Calculated properties

GGA-PBE predicts that the point defect Al$_{\mathrm{Si}}$ in HfSiO$_4$ (hafnium silicate) in I-4m2, no. 119 (under +1% of biaxial strain in the (001) plane (on the ordered crystal's own axes), 1 in 4) has a total magnetic moment per cell of 1 μ_B and a largest local spin magnetic moment μ$_{spin}$ of 0.087 μ_B.

PW91 predicts that a (001) slab of Ni$_3$In$_2$Sb$_2$ (about 10 Å thick (on the ordered crystal's own axes)) (remark: doubtful) has a DOS within ~0.2 eV of E$_F$ of 0.642 states/eV per atom.

rev-vdW-DF2 predicts that a 2D form of MgSn$_3$O$_4$ in I4mm, no. 107 (2 layers) (remark: doubtful) has an ionization potential (IP) of 5.33 eV.

GGA-PBEsol gives the neutral point defect Na$_{\mathrm{Lu}}$ in Na$_3$CaLuSe$_4$ in P-43m, no. 215 (36-atom cell, from the pure elements) an E$_{form}$ of 4.16 eV.

GGA-PBE predicts that the neutral point defect Vac$_{\mathrm{O}}$ in SnO$_2$ (tin dioxide) in P4$_2$/nmc, no. 137 (24-atom cell) has an avg. 1NN radial relaxation around the defect (+ outward, − inward) of -0.237 angstrom and a maximum displacement of a host atom from its unrelaxed position of 0.242 angstrom.

GGA-PBE predicts that WMoGe$_2$Si$_2$ in Cmmm, no. 65 has an a-axis length of 4.649 angstrom, a b lattice parameter of 8.078 angstrom, a unit cell dimension c of 4.640 angstrom, a theoretical density of 9.171 g cm⁻³, a mean distance to the closest neighbouring atom of 2.644 angstrom and a shortest interatomic contact of 2.598 angstrom.

HSE06@PBE predicts that BPC$_2$ (110) in P222$_1$, no. 17 (5.7 Å film) has an electron affinity (EA) of 4.24 eV.

GGA-PBE gives a neutral Zn vacancy (site 2 of 4) in MgCdZn4O6 in P3m1 (36-atom cell, from the pure elements) an E$_{form}$ of 5.22 eV.

As measured, GaSe (P63mc) has a band gap of 2.3 eV (film, 3 layers, 77 K, scanning tunnelling spectroscopy). PBE0@PBE predicts that a sheet of delta-GaSe in P63mc (4 layers) has a computed electronic band gap of 2.43 eV.

LDA predicts that the point defect Bi$_{\mathrm{Te}}$ (site 2 of 2) in SnSTe in P3m1, no. 156 (1 in 8) has a DOS within ~0.4 eV of E$_F$ of 0.443 states/eV per atom.

LAK gives HgIn in R-3m a DOS within ~0.4 eV of E$_F$ of 0.421 states/eV per atom.

PBE+D3(BJ) predicts that Al substituting for Sn in TiSn2S6 in C2/m (1 in 6) has a substitution energy of -0.91 eV.

WC predicts that B1 magnesium sulfide (001) (15.5 Å film) has a computed electronic band gap of 2.82 eV.

GGA-PBE predicts that Ta6NbSbN8O8 in P1 (remark: doubtful) has a m$_h$* (harmonic average over directions) of 1.973 mₑ.

When bulk CuGaSSe (I-42d) is measured, the band gap is 2.08 eV (experimental value quoted from Samanta). HSE gives CuGaSSe (010) in Cc, no. 9 (11.5 Å film) a computed lowest direct bandgap of 2.288 eV.

When ZrN (Fm-3m) is measured, the plasma energy is 8.08 eV (film, Drude-Lorentz fit to a published dielectric function). GGA-PBE gives ZrN in Immm a DOS within ~0.4 eV of E$_F$ of 0.337 states/eV per atom, a Drude ħω_p (rms average over x, y and z) of 8.676 eV and a direction-averaged ρλ of 6.783 10⁻¹⁶ Ω m².

GGA-PBEsol predicts that WC-type molybdenum mononitride (11-20) in P-6m2, no. 187 (8.6 Å film) (remark: doubtful: it includes the strain energy of another functional's geometry) has a surface energy of 2.23 J m-2.

LDA gives Si$_3$Ge$_2$Sn (11-20) in P3m1, no. 156 (8.0 Å film, hydrogen-capped) (remark: doubtful: it includes the strain energy of another functional's geometry) a surface energy referenced to the bulk and molecular H$_2$ of 0.029 J m-2.

GGA-PBEsol gives Ni$_2$AgSn (110) in Fm-3m, no. 225 (8.6 Å film) a surface energy of 1.25 J m-2.

HSE predicts that a 2D form of Sb$_3$InGa$_2$Se$_6$Te$_3$ has a computed electronic band gap of 0.68 eV.

GGA-PBE gives the neutral point defect Vac$_{\mathrm{N}}$ in rock-salt hafnium nitride in Fm-3m, no. 225 (32-atom cell) a DOS within ~0.4 eV of E$_F$ of 0.306 states/eV per atom.

PBEsol+D3 predicts that zinc-blende aluminum phosphide (110) in F-43m, no. 216 (13.5 Å film) (remark: doubtful: it includes the strain energy of another functional's geometry) has a surface energy of 1.18 J m-2.

WC gives NiAs-type chromium monotelluride (11-20) (8.3 Å film) a DOS within ~0.4 eV of E$_F$ of 0.443 states/eV per atom, a DOS spin polarization near E$_F$ of 81.33 % and a largest local spin magnetic moment μ$_{spin}$ of 4.214 μ_B.

GGA-PBEsol predicts that the neutral point defect Vac$_{\mathrm{As}}$ in Ca$_2$AuAs in Immm, no. 71 (under -3% of biaxial strain in the (110) plane (on the ordered crystal's own axes), 32-atom cell) (remark: doubtful) has a total magnetic moment per cell of 0.124 μ_B and a largest local spin magnetic moment μ$_{spin}$ of 0.002 μ_B.

GGA-PBE predicts that Cd$_3$HgS$_3$Se in P3m1, no. 156 has a computed electronic gap between occupied and empty levels of 0.128 eV.

GGA-PBE predicts that the (100) surface of Ga5AsSb4 in Imm2 (6.5 Å film) has a surface energy of 0.48 J m-2.

GGA-PBE predicts that LaIn$_3$ in R-3m, no. 166 has an a-axis length of 6.776 angstrom, a unit cell dimension c of 8.325 angstrom, a theoretical density of 7.274 g cm⁻³, a mean distance to the closest neighbouring atom of 3.388 angstrom and an average nearest-neighbor distance around La (CN = 12) of 3.392 angstrom.

r²SCAN predicts that MgCdTe$_2$ in P3m1, no. 156 has a computed width of the largest electronic gap close to E$_F$ of 1.781 eV and a computed electronic gap between occupied and empty levels of 1.781 eV.

rev-vdW-DF2 predicts that a 2D form of SnBiSbTe$_4$ in R3m, no. 160 (2 layers) (remark: doubtful) has an ionization potential (IP) of 5.04 eV.

In the lab, SiC (cubic, F-43m) shows an ionisation energy of 7 eV (photoemission threshold). GGA-PBE gives the (11-20) surface of SiC in P-6m2 (7.7 Å film) an ionization potential (IP) of 5.24 eV.

vdW-DF-cx gives the point defect In$_{\mathrm{Mg}}$ in spinel magnesium gallate in Fd-3m, no. 227 (1 in 4) a computed width of the largest electronic gap close to E$_F$ of 2.231 eV and a computed electronic gap between occupied and empty levels of 0.000 eV.

GGA-PBEsol gives a neutral P-on-Ga antisite in InGaAlP3 in P3m1 (24-atom cell, from the pure elements) (remark: doubtful: it includes the strain energy of another functional's geometry) an E$_{form}$ of 2.34 eV.